First-principles data

2H-TaS2 (No. 194), 2D sheet, 4L
functional: PBE+D3(BJ)
work function Φ: 5.93 eV
observed: TaS2 (P63/mmc): work function = 5.6 eV